| Crystal | Space group | Case | measured | Theory | Remark | Result |
|---|---|---|---|---|---|---|
| Hf<sub>2</sub>Ni<sub>8</sub>AgHg | Pmn2<sub>1</sub>, no. 31 | (2,2) superlattice | - | PET-OMat-S (machine-learned potential) | - | Hill shear modulus 81.53 GPa; Young's modulus (Voigt–Reuss–Hill average) 211.7 GPa; Poisson's ratio from the Hill-averaged bulk and shear moduli 0.298; longitudinal wave velocity of the polycrystalline aggregate 4.904 km s⁻¹; shear sound speed (polycrystalline) 2.630 km s⁻¹; Θ<sub>D</sub> (elastic) 368.8 K |
| TiRhCu<sub>2</sub>Ni<sub>2</sub> | P-4m2, no. 115 | (2,2) superlattice | - | DFT-r2SCAN | - | incompressibility 207 GPa |
| PtSe<sub>2</sub> | Pa-3, no. 205 | - | - | DFT (LDA) | - | electronic density of states near the Fermi level (within about 0.4 eV) 0.593 states/eV per atom |
| NdPt2Si2 | I4/mmm | - | - | mBEEF | - | electronic density of states near the Fermi level (within about 0.4 eV) 1.112 states/eV per atom; degree of spin polarisation around E<sub>F</sub> 45.84 %; highest spin magnetic moment among all atomic sites 3.065 μ_B |
| Zr<sub>2</sub>Ti<sub>2</sub>Mn<sub>3</sub>Rh | P4mm, no. 99 | (2,2) superlattice | - | DFT-PBEsol | - | electronic density of states near the Fermi level (within about 0.4 eV) 0.869 states/eV per atom; degree of spin polarisation around E<sub>F</sub> -29.86 %; highest spin magnetic moment among all atomic sites 0.953 μ_B |
| SrMgCu<sub>2</sub> | P4/mmm, no. 123 | - | - | DFT-r2SCAN | - | electronic density of states near the Fermi level (within about 0.4 eV) 0.430 states/eV per atom |
| LaCd<sub>3</sub> | Fm-3m, no. 225 | - | - | DFT-HSE06 | - | electronic density of states near the Fermi level (within about 0.4 eV) 0.336 states/eV per atom |
| CsAuHgTe<sub>2</sub> | Cmme, no. 67 | - | - | DFT-PBEsol | - | cell volume per atom 36.0 Å³/atom |
| BAl2PSb2 | Imm2 | - | - | PBEsol+D3(BJ) | doubtful: it includes the strain energy of another functional's geometry | formation enthalpy 0.14 eV atom⁻¹ |
| ordered Si<sub>0.5</sub>Ge<sub>0.5</sub> | P2<sub>1</sub>, no. 4 | (2,2) superlattice | - | DFT-r2SCAN | - | cell volume per atom 19.5 Å³/atom |
| ordered Ba<sub>0.5</sub>Sr<sub>0.5</sub>CuGe<sub>2</sub> | C2/m, no. 12 | (2,2) superlattice | - | PET-MAD-S 1.6 (machine-learned potential) | - | Hill shear modulus 40.54 GPa; Young's modulus (Voigt–Reuss–Hill average) 100.9 GPa; Poisson's ratio from the Hill-averaged bulk and shear moduli 0.245; longitudinal wave velocity of the polycrystalline aggregate 4.404 km s⁻¹; shear sound speed (polycrystalline) 2.560 km s⁻¹; Θ<sub>D</sub> (elastic) 303.8 K |
| TiNbAl2 | P4/mmm | 3 + 3 superlattice | - | BEEF-vdW | doubtful | Hill shear modulus 72.07 GPa; Young's modulus (Voigt–Reuss–Hill average) 182.8 GPa; Poisson's ratio from the Hill-averaged bulk and shear moduli 0.268; longitudinal wave velocity of the polycrystalline aggregate 6.814 km s⁻¹; shear sound speed (polycrystalline) 3.836 km s⁻¹; Θ<sub>D</sub> (elastic) 499.0 K |
| HfRuGe | P-6m2, no. 187 | - | - | DFT-r2SCAN | - | formation enthalpy -0.58 eV atom⁻¹ |
| Zr<sub>2</sub>SnPt | Amm2, no. 38 | (1,1) superlattice | - | DFT-PBEsol | - | shear sound speed (polycrystalline) 2.119 km s⁻¹; Θ<sub>D</sub> (elastic) 258.9 K |
| Al<sub>2</sub>SeSCl<sub>2</sub> | Pm, no. 6 | - | - | evGW0@r2SCAN | - | theoretical band gap 5.90 eV |
| AgGaSe<sub>2</sub> | P-4m2, no. 115 | - | AgGaSe2 (chalcopyrite, I-42d): Debye temperature 156 K | optPBE-vdW | - | C<sub>44</sub> 18.98 GPa; Poisson's ratio from the Hill-averaged bulk and shear moduli 0.358; longitudinal wave velocity of the polycrystalline aggregate 3.607 km s⁻¹; shear sound speed (polycrystalline) 1.695 km s⁻¹; Θ<sub>D</sub> (elastic) 191.5 K |
| ordered Fe<sub>2</sub>Rb<sub>0.5</sub>K<sub>0.5</sub>Se<sub>2</sub> | P4/nmm, no. 129 | (2,2) superlattice | - | DFT-PBEsol | - | cell volume per atom 20.3 Å³/atom |
| Rb2Al2BiAsH2 | Pm | 3 + 3 superlattice | - | DFT-HSE06 | - | theoretical band gap 1.84 eV |
| MnWO4 | P2/c | - | volume 11.58 Å³/atom (diffraction) | DFT-r2SCAN | not the ground state | cell volume per atom 11.4 Å³/atom |
| Y<sub>2</sub>AuPb | P2<sub>1</sub>/m, no. 11 | - | - | PET-OMAD-S (machine-learned potential) | - | Θ<sub>D</sub> (elastic) 203.1 K |
| TaCoNiSi<sub>3</sub> | R3m, no. 160 | - | - | mBEEF | doubtful: it includes the strain energy of another functional's geometry | formation enthalpy -0.38 eV atom⁻¹ |
| LaYRh<sub>2</sub>In<sub>4</sub> | Amm2, no. 38 | (1,1) superlattice | - | SCAN+rVV10 | doubtful: it includes the strain energy of another functional's geometry | formation enthalpy -0.79 eV atom⁻¹ |
| Cs<sub>3</sub>Ag<sub>2</sub>I | P4/mmm, no. 123 | - | - | LAK | - | theoretical band gap 0.51 eV |
| NiAuCuIn | P42/mmc | - | - | DFT-r2SCAN | - | cell volume per atom 14.8 Å³/atom |